Computed values

formula; symmetry; system; theory; remark; result; expt.
ScZn3AlO6; R3m, rhombohedral; -0.75% (11-20) biaxial strain; HSE06; -; "lattice constant c 40.92 Å; crystallographic density Dx 4.908 g/cm^3; average nearest-neighbor distance 1.943 Å; smallest first-neighbour distance of oxygen 1.860 Å; d_max from O to its first coordination shell 2.132 Å; strain along the (11-20) plane normal 0.729 %"; -
ZrTa2Fe3; P4/mmm, tetragonal; -; PBEsol; -; "S-wave velocity of the polycrystalline material 2.331 km s⁻¹; Debye temperature ΘD from the average sound velocity 321.3 K"; -
AlGa3Sn4Te4; Pm; -; LDA; -; DOS near EF (about ±0.4 eV) 0.126 states/eV per atom; -
LaBiFe2O6; Pmn21, orthorhombic; -; r2SCAN; -; net magnetization 1.0 μB per atom; -
Fe3Ge; Pm-3m; -; r2SCAN; doubtful; cell volume per atom 12 Å³ per atom; Fe3Ge (P63/mmc): volume = 12.21 Å³/atom (diffraction)
MoRuCo; Amm2, orthorhombic; +0.5% (001) biaxial strain; PBEsol; -; "DOS near EF (about ±0.2 eV) 1.014 states/eV per atom; E_strain 1.101 meV atom⁻¹; average of the two in-plane principal stresses (tension taken as positive) 2.670 GPa"; -
LuNi4Ga2Al; R-3m, rhombohedral; +1% (10-10) biaxial strain; HSE06; -; "DOS near EF (about ±0.2 eV) 0.329 states/eV per atom; E_strain 1.520 meV atom⁻¹; average of the two in-plane principal stresses (tension taken as positive) 1.765 GPa"; -
RbK2FeF6; P21/c; -; PBE+U; -; net magnetization 0.5 μB per atom; -
HfTa4C4P; I4/mmm; -; LAK; -; DOS near EF (about ±0.2 eV) 0.312 states/eV per atom; -
WCo3Si5; I-4m2; -; MS-B86bl; -; DOS near EF (about ±0.2 eV) 0.272 states/eV per atom; -
MgCdBe2S4; P3m1, trigonal; -; SevenNet-l3i5+D3(BJ) (machine-learned potential); -; formation energy -1.0 eV atom⁻¹; -
LaNiO6Cl; P312, trigonal; -; PBEsol; not the ground state; "isotropic shear modulus μ (Hill approximation) 52.14 GPa; aggregate Young's modulus Y (VRH) 139.7 GPa; C11 245.1 GPa; C12 134.9 GPa; C13 92.38 GPa; C33 199.9 GPa"; -
Hf2CS MAX phase; -; -2% (0001) biaxial strain; PET-OMAD-S (machine-learned potential); -; "E_strain 12.46 meV atom⁻¹; average of the two in-plane principal stresses (tension taken as positive) -7.038 GPa"; -
C2N4O4S3; C2/c, monoclinic; -; HSE06+D3; -; "unit-cell parameter a 14.39 Å; b-axis length 8.450 Å; lattice constant c 8.614 Å; crystallographic density Dx 1.950 g/cm^3; average nearest-neighbor distance 1.370 Å; conventional-cell β 128.6 deg"; b = 8.436 Å (single crystal, 293 K, single-crystal X-ray diffraction, on the paper's own axes)
Sn6Ge5Pb; P3m1, trigonal; -; GFN1-xTB (tight binding); -; cell volume per atom 30 Å³ per atom; -
InBN2; R3m; -; HSE06@PBE; -; computed smallest direct gap 1.894 eV; -
ScAuSn; Pnma, orthorhombic; -; PET-MAD-S 1.6 (machine-learned potential); -; "isotropic shear modulus μ (Hill approximation) 25.46 GPa; aggregate Young's modulus Y (VRH) 69.92 GPa; energy relative to the P-62m phase -6.09 meV atom⁻¹; Voigt-Reuss-Hill Poisson ratio ν_VRH 0.373; polycrystalline longitudinal sound velocity 3.658 km s⁻¹; S-wave velocity of the polycrystalline material 1.645 km s⁻¹"; -
NOCl; Pnma; at 3 GPa; HSE06+D3; -; "d_max from O to its first coordination shell 1.114 Å; ΔV/V -16.38 %"; -
ZrSn5Ga2O2; Amm2; -; HISS; doubtful; DOS near EF (about ±0.2 eV) 0.254 states/eV per atom; -
SrP2PtO6; R-3m, rhombohedral; -; r2SCAN; -; computed band-gap energy 1.4 eV; -
CaNiF6; R-3, rhombohedral; -; r2SCAN+rVV10; doubtful; directionally averaged hole effective mass (harmonic mean) 6.115 m0; -
Rh3Zn2Bi; P-3m1, trigonal; -; PET-OMAD-S (machine-learned potential); -; formation energy -0.3 eV atom⁻¹; -
ReMoVSe5Te; Cm, monoclinic; -; HSE06+D3; -; "unit-cell parameter a 16.41 Å; b-axis length 3.276 Å; lattice constant c 7.719 Å; crystallographic density Dx 7.582 g/cm^3; average nearest-neighbor distance 2.488 Å; conventional-cell β 115.4 deg"; -
Rb2TeCl6; Fm-3m; on the lattice of Rb2TeBr6; r2SCAN0; -; computed band-gap energy 4.5 eV; unstrained Rb2TeCl6 (Fm-3m): optical gap = 2.38 eV (300 K, diffuse reflectance)
Ag2CdGeS3Te; Cm, monoclinic; -; HSE06; -; mean distance between the silver site and the 4 closest atoms 2.625 Å; -
Rb2ReCl6; Fm-3m, cubic; -; MACE-MPA-0 (machine-learned potential); -; formation energy -1.4 eV atom⁻¹; -
W2C; Pnma; -; PBEsol; -; DOS near EF (about ±0.4 eV) 0.457 states/eV per atom; -
VIr4Pd3; I4/mmm, tetragonal; -; HSE06; -; formation energy -0.1 eV atom⁻¹; -
ThRhAs; F-43m, cubic; -; r2SCAN; -; "lowest photon energy hν with α ≥ 10 μm⁻¹ 1.451 eV; reflectance at 589 nm 49.69 %; 589 nm refractive index 3.309; extinction coefficient κ (λ = 589 nm) 2.783; 193 nm refractive index 1.817; extinction coefficient κ (λ = 193 nm) 2.752"; -
barium iron niobate; P4/mmm, tetragonal; P4/mmm configuration, 33% heteroatomic pairs; r2SCAN; -; "crystallographic density Dx 6.414 g/cm^3; average nearest-neighbor distance 2.149 Å"; -
NpIr2Si2; P4/nmm, tetragonal; under uniaxial strain of +0.75% in the [001] direction; PBEsol; not the ground state; strain averaged over the two transverse directions -0.259 %; -
Ti2MnIr2PdAl2; P-4m2, tetragonal; -; r2SCAN; -; cell volume per atom 14 Å³ per atom; -